| formula | space group | system | expt. | method | remark | result |
|---|---|---|---|---|---|---|
| Fe7Pt | Im-3m | neutral vacant Fe site (next to 6 Fe and 2 Pt), Pt-rich limit, 32-atom supercell | - | GAM | doubtful: it includes the strain energy of another functional's geometry | ΔE_f 2.5 eV |
| MgIrP | Pnma | neutral P antisite on the Mg site, 24-atom host supercell, chemical potentials taken from the elemental phases | - | HSE06 | doubtful: it includes the strain energy of another functional's geometry | ΔE_f 2.5 eV |
| SrAu5Zn | I-4m2 | - | - | HSE06 | doubtful: it includes the strain energy of another functional's geometry | formation enthalpy -0.4 eV atom⁻¹ |
| ordered Ge0.8Si0.2 | I41/amd | neutral vacant Si site, 50-atom simulation cell | - | LDA | - | highest spin moment of any atom 0.000 μ_B |
| ZrTa3Pt2Ge4 | Cm | - | - | vdW-DF3-opt2 | - | V/N 17 Å3/atom |
| NbV6Mo2 | - | (001) film, about 9 Å thick (on the ordered crystal's own axes), with Ta for the outermost V | - | HSE06 | - | density of states N(E) averaged over approximately E_F ± 0.2 eV 0.976 states/eV per atom |
| wurtz-stannite MgCu2SiS4 | - | Ru dopant on a Si site, 1 out of 4 | undoped MgCu2SiS4 (Pmn21): band gap = 3.2 eV (powder, UV/Vis/NIR diffuse reflectance) | HSE06 | doubtful | theoretical maximum gap around the Fermi energy 1.574 eV |
| (010)-oriented MgGa5 surface | C2/m | 8.0-Å-thick slab | - | HSE06 | - | work function φ 4.2 eV |
| Ba3ZrRu2O9 | P63/mmc | S dopant on an O site (next to 2 Ru), 1 out of 18 | - | r2SCAN+D3(BJ)-ATM | - | density of states N(E) averaged over approximately E_F ± 0.4 eV 0.434 states/eV per atom |
| Cr2TaNbC4 | R-3m | Hf dopant on a Nb site, 1 out of 4 | - | PBEsol | doubtful: the cells may differ in a second way, such as a distortion that only some of them made, so their differences needn't come from the stated change | net magnetic moment of the simulation cell (spin only) 4.252 μ_B |
| (10-10)-oriented MgPb2S2Se surface | P-3m1 | 14.0-Å-thick slab | - | r2SCAN+rVV10 | - | electron affinity χ 4.0 eV |
| Sr2Au4Zn3Ga | P-4m2 | - | - | HSE06 | - | density of states N(E) averaged over approximately E_F ± 0.4 eV 0.352 states/eV per atom |